DFT results

## GeSi2C2Sn [P3m1]
PBEsol+D3(BJ) results
density of states within about 0.2 eV of the Fermi level: 0.143 states/eV per atom

## GaHfW [Imma]
r²SCAN results
density: 13.79 g/cm³
mean distance to the nearest neighbour: 2.777 Å
lattice constant a: 5.245 Å
lattice constant b: 5.282 Å
lattice constant c: 7.509 Å
mean distance from the W site to its 6 nearest neighbours: 2.643 Å

## S<sub>5</sub>Se<sub>5</sub>Sn<sub>2</sub>Ti<sub>3</sub> [P3m1], at p = 6 GPa
rVV10 results
lowest optical phonon at the zone centre (negative if imaginary): 23.02 cm⁻¹

## CaMg<sub>2</sub>N<sub>2</sub>O<sub>8</sub> [P-3]
GGA-PBEsol results
volume: 12 Å³ per atom

## Mn<sub>7</sub>S<sub>3</sub>Te<sub>4</sub> [Imm2], cell parameters taken from Zn<sub>7</sub>S<sub>3</sub>Te<sub>4</sub>
r²SCAN results
calculated band gap: 0.0 eV

## Al<sub>3</sub>PtSi<sub>2</sub>Y<sub>3</sub> [P-62m]
SevenNet-0 (machine-learned potential) results
remark: without LO-TO splitting
highest zone-center phonon frequency: 273 cm⁻¹

## Ga<sub>3</sub>GeSr<sub>2</sub> [Pmm2]
r²SCAN results
volume: 25 Å³ per atom

## NiSn [P6<sub>3</sub>/mmc]
optB88-vdW results
density of states within about 0.2 eV of the Fermi level: 0.550 states/eV per atom
mean Fermi velocity: 6.792 10⁵ m/s

## LiScSe<sub>2</sub> [R-3m]
LAK results
formation energy: -1.7 eV per atom

## Zn3TeS2 [I212121], +2% biaxial strain in the (001) plane
GGA-PBEsol results
remark: doubtful
mean electronic relative permittivity: 10.11
long-wavelength refractive index (mean over directions): 3.180

## YMn2Pb2 [I4/mmm]
DFT-LDA results
remark: not the ground state
density of states within about 0.2 eV of the Fermi level: 0.609 states/eV per atom
spin polarisation near the Fermi level: -28.51 %
largest spin moment on one atom: 2.304 μB

## Au<sub>4</sub>Sc<sub>3</sub>Ti [P4/mmm]
SOGGA results
calculated band gap: 0.0 eV

## CdPbS<sub>4</sub>Sn<sub>2</sub> [C2/m]
PET-OMat-S (machine-learned potential) results
remark: without LO-TO splitting
highest zone-center phonon frequency: 236 cm⁻¹

## Sn3SSe5 [R3], +1.2% shear strain between [1-100] and [11-20]
AK13 results
calculated smallest direct gap: 1.546 eV
measured: unstrained Sn3SSe5 (alloy, P-3m1): optical gap 1.41 eV (300 K, piezoreflectance)

## ordered Ba<sub>0.5</sub>Sr<sub>0.5</sub>MgZn<sub>2</sub>Ge<sub>2</sub> [C2/m]
r²SCAN results
formation energy: -0.4 eV per atom

## In2SnS [I-42d], +0.75% biaxial strain in the (001) plane
HSE results
volume: 31 Å³ per atom

## Rb<sub>2</sub>SnBr<sub>6</sub> (rubidium hexabromostannate(IV)) [I4/m]
GGA-PBEsol results
density: 4.245 g/cm³
mean distance to the nearest neighbour: 2.831 Å
lattice constant a: 7.432 Å
lattice constant c: 10.89 Å
mean distance from the Sn site to its 6 nearest neighbours: 2.620 Å

## Cu<sub>4</sub>Nb [I4/m]
DFT-LDA results
volume: 12 Å³ per atom

## La2Co2NiPtAs4 [C222]
GGA-PBEsol results
formation energy: -0.8 eV per atom

## CGd<sub>3</sub> [Immm]
PBEsol+SOC results
density of states within about 0.2 eV of the Fermi level: 1.112 states/eV per atom
largest spin moment on one atom: 6.929 μB
largest orbital moment on one atom, in size: 0.028 μB

## Sc4PSe3 [Pm-3m]
HSE03 results
remark: doubtful
density of states within about 0.2 eV of the Fermi level: 0.490 states/eV per atom

## Rb2CaCl2I2 [I4/mmm], at 6 GPa
r²SCAN results
static dielectric constant: 5

## Hg6S2Se3Te [P3m1]
PET-OMat-S (machine-learned potential) results
shear modulus (Hill average): 14.25 GPa
Young's modulus (Hill average): 38.29 GPa
elastic constant C11: 59.78 GPa
elastic constant C12: 32.75 GPa
elastic constant C13: 27.58 GPa
elastic constant C33: 71.75 GPa

## CuNi<sub>4</sub>Sc [F-43m], at p = 2 GPa
HISS results
remark: without LO-TO splitting
highest zone-center phonon frequency: 406 cm⁻¹

## AlFeLa<sub>2</sub>O<sub>6</sub> [I4/m], +1.5% equibiaxial strain in (001)
r2SCAN+rVV10 results
remark: not the ground state
largest spin moment on one atom: 4.022 μB
energy relative to the unstrained cell: 5.145 meV/atom
mean in-plane stress, positive in tension: 4.673 GPa

## AgGaHg<sub>2</sub>Se<sub>4</sub> [I-42m]
HSE results
calculated band gap: 0.6 eV

## AgMgSn<sub>2</sub>Sr [I-4m2]
HSE results
remark: without LO-TO splitting
highest zone-center phonon frequency: 233 cm⁻¹

## CuIn2BiSe2 [I-4m2]
PBEsol+SOC results
remark: doubtful: it includes the strain energy of another functional's geometry
formation energy: -0.2 eV per atom

## Mg<sub>3</sub>N<sub>6</sub>Nb<sub>2</sub>Ta [C2/m]
r²SCAN results
volume: 10 Å³ per atom

## La<sub>2</sub>O<sub>2</sub>PSbZn<sub>2</sub> [P4mm], uniaxially strained by +3% along [100]
r²SCAN results
lattice constant c: 9.180 Å
density: 6.140 g/cm³
mean distance to the nearest neighbour: 2.463 Å
shortest distance from La to its first shell of neighbours: 2.369 Å
longest distance from La to its first shell of neighbours: 2.427 Å
mean transverse strain: -0.750 %

## AlAsNa<sub>3</sub>P [C2/m]
r2SCAN+D3(BJ)-ATM results
remark: doubtful
hole mass (harmonic mean over directions): 1.586 m_e

## CrMo<sub>2</sub>Si [Ama2]
GGA-PBEsol results
volume: 13 Å³ per atom